First-principles data

Formula & Symmetry & System & Theory & Remark & Result & measured \\
\hline
rhombohedral FePd & R-3m, rhombohedral & point defect $\mathrm{Mn_{Fe}}$, 1 of 16 replaced & MACE-MPA-0 (machine-learned potential) & - & ΔE$_{sub}$ -0.15 eV & - \\
Ga3AlN2P2 & Cm & (010) surface, 3.5 Å film & PET-MAD-S 1.6+D3(BJ) (machine-learned potential) & - & surface energy per unit area 0.81 J m-2 & - \\
CoNiGeSi & Pmm2 & (110) surface, 6.7 Å film & r2SCAN & doubtful: it includes the strain energy of another functional's geometry & surface energy per unit area 1.13 J m-2 & - \\
orthorhombic Co$_3$B & Pnma, orthorhombic & - & PBEsol & - & average DOS within approximately ±0.4 eV of the Fermi level 1.052 states/eV per atom; spin polarisation near the Fermi level -54.88 %; max. atomic spin moment m$_s$ 1.188 μB & ordered moment 1.116 μB (for Co, saturation magnetization) \\
trigonal MoSeTe & P-3m1, trigonal & nanosheet, 2-layer & LDA & - & electron affinity (EA) 3.81 eV & - \\
trigonal ordered TiSe$_{0.5}$STe$_{0.5}$ & P3m1, trigonal & - & rev-vdW-DF2 & doubtful: it includes the strain energy of another functional's geometry & ΔE$_f$ -1.08 eV/atom & - \\
cubic PdTe$_2$ & Pa-3, cubic & point defect $\mathrm{Pt_{Pd}}$, 1 of 8 replaced & PBEsol & - & ΔE$_{sub}$ 0.08 eV & - \\
trigonal InGaAlSb$_3$ & P3m1, trigonal & point defect $\mathrm{V_{In}}^{0}$, 24-atom supercell, referenced to the pure elements & r2SCAN & doubtful & formation energy 2.24 eV & - \\
galena (PbS) & - & - & r2SCAN & - & K$_0$ 60 GPa & bulk modulus 62.2 GPa (galena, single crystal, 298 K, from single-crystal elastic constants) \\
TiSSe & P-3m1 & Br substituting for S, 1 in 8 & LDA & doubtful: it includes the strain energy of another functional's geometry & ΔE$_{sub}$ -0.40 eV & - \\
trigonal ordered Ta$_{0.5}$Nb$_{0.5}$Se$_{0.5}$S$_{0.5}$Te & P3m1, trigonal & point defect $\mathrm{N_{S}}$ (next to 3 Nb), 1 of 6 replaced & optB88-vdW & - & average DOS within approximately ±0.4 eV of the Fermi level 0.718 states/eV per atom & - \\
rhombohedral InS & R3m, rhombohedral & nanosheet, 4-layer & PBE+D3(BJ) & doubtful & valence band maximum below the vacuum level 5.91 eV & - \\
trigonal ordered Mg$_{0.5}$Zn$_{0.5}$O & P3m1, trigonal & point defect $\mathrm{Y_{Mg}}$, -1.5% (0001) epitaxial strain, dopant fraction 1/9 & LDA & doubtful: it includes the strain energy of another functional's geometry & ΔE$_{sub}$ -0.28 eV & - \\
orthorhombic NaSi$_2$N$_3$ & Cmc2$_1$, orthorhombic & - & PBEsol & - & lattice parameter a 9.493 Å; b lattice parameter 5.503 Å; lattice parameter c 4.882 Å; density 3.156 g/cm3; average nearest-neighbor distance ⟨d$_{NN}$⟩ 1.831 Å; minimum distance between any two atoms 1.683 Å & a = 9.468, b = 5.502, c = 4.878 Å (293 K, diffraction, on the paper's own axes) \\
TaW & - & (010) film, about 9 Å thick ({110} on the underlying cubic axes), with Al for the outermost Ta & PBE & - & average DOS within approximately ±0.2 eV of the Fermi level 0.821 states/eV per atom & - \\
rhombohedral Bi$_3$As$_5$ & R3m, rhombohedral & point defect $\mathrm{Ge_{As}}$ (next to 3 Bi), 5% Ge-doped & revPBE & - & calculated energy gap between occupied and unoccupied states 0.000 eV & - \\
hexagonal V$_3$Ta$_2$NbC$_6$ & P-6, hexagonal & - & revTPSS & doubtful: it includes the strain energy of another functional's geometry & formation energy referenced to the P-6 phases of VTaC$_2$ and VNbC$_2$ 5.105 meV/atom & - \\
monoclinic Ga$_2$AlSb$_2$As & Cm, monoclinic & - & PET-OMAD-S (machine-learned potential) & - & Voigt–Reuss–Hill shear modulus 29.89 GPa; E$_{VRH}$ 75.69 GPa; highest Γ-point phonon frequency of the simulation cell 327.9 1/cm; formation energy referenced to the Cm phases of Ga$_2$AlSb$_3$ and Ga$_2$AlAs$_3$ 12.43 meV/atom & - \\
InGaAlAs3 & Cm & - & revPBE & doubtful: it includes the strain energy of another functional's geometry & ΔE$_f$ -0.35 eV/atom & - \\
monoclinic ordered Sn$_{0.5}$Ge$_{0.25}$Si$_{0.25}$(010) surface & Cm, monoclinic & slab thickness = 11.0 Å & PBEsol & doubtful & average DOS within approximately ±0.2 eV of the Fermi level 0.354 states/eV per atom & - \\
rhombohedral ordered Ta$_{0.5}$Nb$_{0.5}$C(11-20) surface & R-3m, rhombohedral & slab thickness = 6.3 Å & PBEsol & - & E$_{vac}$ − E$_F$ 4.19 eV & - \\
In2GaAl3P6 & Cm & - & PET-OMat-S (machine-learned potential) & - & ΔE$_f$ -0.45 eV/atom & - \\
HfSnO4 & Cmmm & (010) surface, 10.4 Å film & PET-OMat-S (machine-learned potential) & - & surface energy per unit area 1.24 J m-2 & - \\
rock-salt NaI(110) surface & - & slab thickness = 11.3 Å & PBEsol & - & calculated direct band gap 3.188 eV & bulk NaI (Fm-3m): band gap 5.9 eV \\
rhombohedral Ti$_7$CN$_6$ & R-3m, rhombohedral & - & optB86b-vdW & - & average DOS within approximately ±0.4 eV of the Fermi level 0.385 states/eV per atom & - \\
monoclinic Ga$_2$Al$_4$As$_2$PSb$_3$ & Pm, monoclinic & point defect $\mathrm{V_{Sb}}^{0}$ (site 3 of 3), 48 atoms per supercell & PBEsol & - & average displacement of first-nearest-neighbor atoms away from the defect site -0.502 Å; greatest distance moved by any host atom 0.717 Å & - \\
cubic ordered Mg$_{0.5}$Zn$_{0.5}$Ga$_2$O$_4$ & F-43m, cubic & - & WC & - & calculated energy band gap 2.81 eV & Mg0.5Zn0.5Ga2O4 (alloy, Fd-3m): band gap 4.75 eV (optical absorption) \\
tetragonal Zr$_4$CuHg & P4/mmm, tetragonal & point defect $\mathrm{Cu_{Hg}}^{0}$, 24-atom supercell, referenced to the pure elements & PBEsol & doubtful: it includes the strain energy of another functional's geometry & formation energy 1.13 eV & - \\
orthorhombic CsCNS(100) surface & Pnma, orthorhombic & slab thickness = 7.9 Å & r2SCAN & - & electron affinity (EA) 0.91 eV & - \\
W3MoS4Te4 & Pm & neutral S vacancy (site 4 of 4), 24-atom cell & PBE+D3(BJ) & doubtful & average DOS within approximately ±0.4 eV of the Fermi level 0.355 states/eV per atom & - \\
GaTe & - & neutral Te vacancy in a sheet, under +2.4% of biaxial strain in its plane, 36-atom cell & PBE & doubtful & electron affinity (EA) 4.57 eV & - \\
monoclinic TiGeSi(010) surface & C2/c, monoclinic & slab thickness = 16.7 Å & PBEsol & - & average DOS within approximately ±0.2 eV of the Fermi level 0.484 states/eV per atom & - \\